1. ZnSnGe₂N₄ in Cm, No. 8: GGA-PBE (remark: doubtful: the gap is so narrow that the bands may be inverted) direction-averaged hole mass m_h (harmonic mean) 0.766 m_e
2. FeC₂N₂S₂ in P-1, No. 2, -1.6% biaxial strain in the (001) plane: rVV10 magnetic moment 0.00 μ_B/atom
3. RuCoAl2 in I4/mmm: PW91 E_f -0.64 eV per atom
4. cubic antiperovskite Ca₃SbN, +1% uniaxial strain along [110]: PW91 theoretical direct band gap 0.434 eV
5. Ti₂ZrSr₃O₉ in P4/mmm, No. 123, +2% biaxial strain in the (110) plane: GGA-PBEsol theoretical band gap 1.64 eV
6. CoPt₃GeSi₃ in Pm, No. 6, at 16 GPa: GGA-PBE unit-cell parameter a 5.385 Å, unit-cell parameter b 3.466 Å, c-axis lattice parameter 5.870 Å, ρ 12.14 g cm⁻³, mean distance to the closest neighbouring atom 2.336 Å, average distance from the Co site to its 10 nearest neighbors 2.520 Å
7. Ti₄Hf₂C₃N₃ in Cm, No. 8: MACE-MPA-0 (machine-learned potential) E_f -1.39 eV per atom
8. TlNaH₄N₂ in Pm, No. 6, at 3 GPa: HSE06@PBE theoretical direct band gap 1.822 eV
9. tin(II) oxide, two-dimensional crystal, +0.5% uniaxial strain along a shortest lattice vector: GGA-PBEsol electron affinity (EA) 2.53 eV
10. BiSbO₂S₂ in Cmmm, No. 65: GGA-PBE (remark: doubtful) electronic density of states near the Fermi level (within about 0.2 eV) 0.245 states/eV per atom
11. NbTaTe₅ in Pm, No. 6, at 2 GPa: GGA-PBE atomic volume 34.6 Å3/atom
12. B1 cadmium(II) telluride: r²SCAN stiffness matrix element C44 19.35 GPa, VRH Poisson's ratio 0.317, longitudinal sound velocity v_l (polycrystalline) 3.427 km/s, isotropic aggregate V_S 1.773 km/s, elastic-constant Debye temperature T_D 194.3 K [lab value: CdTe (F-43m): Poisson's ratio = 0.4; CdTe (phase not stated): Debye temperature = 158 K (low-temperature limit); CdTe (zincblende, F-43m): longitudinal speed of sound = 3.4 km/s (300 K), transverse speed of sound = 1.7 km/s (300 K)]
13. cubic strontium titanium trioxide, at 4 GPa: revPBE (remark: doubtful) direction-averaged hole mass m_h (harmonic mean) 1.194 m_e
14. Fe3Ge in Pm-3m: WC electronic density of states near the Fermi level (within about 0.2 eV) 0.747 states/eV per atom, mean carrier speed at the Fermi energy 2.402 10⁵ m/s, spin polarization near the Fermi level -60.89 %, largest on-site spin moment 2.094 μB [lab value: ordered moment = 2.2 μB (for Fe, by magnetisation measurements)]
15. TiHfPb₂O₆ in P4/mmm, No. 123: HSE06 theoretical direct band gap 2.862 eV
16. rubidium azide in P4/mmm, No. 123: LDA (remark: without LO-TO splitting) highest-frequency Γ mode without LO–TO splitting 2175 cm⁻¹ [lab value: RbN3 (I4/mcm): highest zone-centre phonon = 2008 cm⁻¹ (infrared)]
17. Zr₂SSeTe₂ in P3m1, No. 156, +6.75% shear strain between [11-20] and [1-100]: LDA electronic density of states near the Fermi level (within about 0.2 eV) 0.222 states/eV per atom, energy difference ΔE with respect to the unstrained lattice 13.07 meV/atom, shearing stress 2.394 GPa
18. Cd₂Mg₂I₅Cl₃, two-dimensional crystal, +1% biaxial strain in its plane: GGA-PBE electron affinity (EA) 3.91 eV
19. RuZrSr₂O₆ in P4/mmm, No. 123: MACE-MPA-0 (machine-learned potential) (remark: not the ground state) softest optical mode frequency at q = 0 (negative if unstable) -79.21 cm⁻¹
20. ZrTiN2 in P4/mmm, -2.4% biaxial strain in the (001) plane: GGA-PBEsol unit-cell parameter a 3.045 Å, c-axis lattice parameter 4.438 Å, ρ 6.743 g cm⁻³, mean distance to the closest neighbouring atom 2.153 Å, min. Zr–1NN distance 2.153 Å, distance from Zr to its farthest first-shell neighbor 2.219 Å
21. MnSnN2 in P3m1, -0.75% biaxial strain in the (0001) plane: rev-vdW-DF2 out-of-plane strain normal to (0001) 0.186 %
22. AlY₂ScN₄ in P-42m, No. 111: GGA-PBEsol atomic volume 14.9 Å3/atom
23. AgCuCl₂ in P4/mmm, No. 123: MACE-MPA-0+D3(BJ) (machine-learned potential) softest optical mode frequency at q = 0 (negative if unstable) -42.41 cm⁻¹
24. AlScSi₂O₇ in C2, No. 5: GGA-PBEsol (remark: doubtful) direction-averaged hole mass m_h (harmonic mean) 2.721 m_e
25. InTaSe₂ in P-6m2, No. 187: PET-OMAD-S (machine-learned potential) E_f -0.67 eV per atom
26. V₃MnLi₂O₈ in R3m, No. 160: GGA-PBE largest on-site spin moment 4.135 μB
27. InBi₃Se₃Te₃ in R3m, No. 160: PET-OMat-S+D3(BJ) (machine-learned potential) (remark: without LO-TO splitting) highest-frequency Γ mode without LO–TO splitting 163 cm⁻¹
28. K3W4O12 in Im-3m, -2% uniaxial strain along [001]: PET-MAD-S 1.6 (machine-learned potential) atomic volume 12.3 Å3/atom
29. Ga₂PAs in Pm, No. 6: GLLB-SC theoretical band gap 2.05 eV [lab value: Ga2PAs (alloy, F-43m): band gap = 2.0 eV (300 K)]
30. Zr₂PbBaO₆ in P4/mmm, No. 123, -1.6% uniaxial strain along [001]: RPBE theoretical direct band gap 3.676 eV
31. aluminum orthotantalate in P2/c, No. 13: GGA-PBEsol theoretical direct band gap 3.785 eV
32. NbSiC₂ in P3m1, No. 156: PET-OMat-S (machine-learned potential) stiffness matrix element C44 21.43 GPa, VRH Poisson's ratio 0.362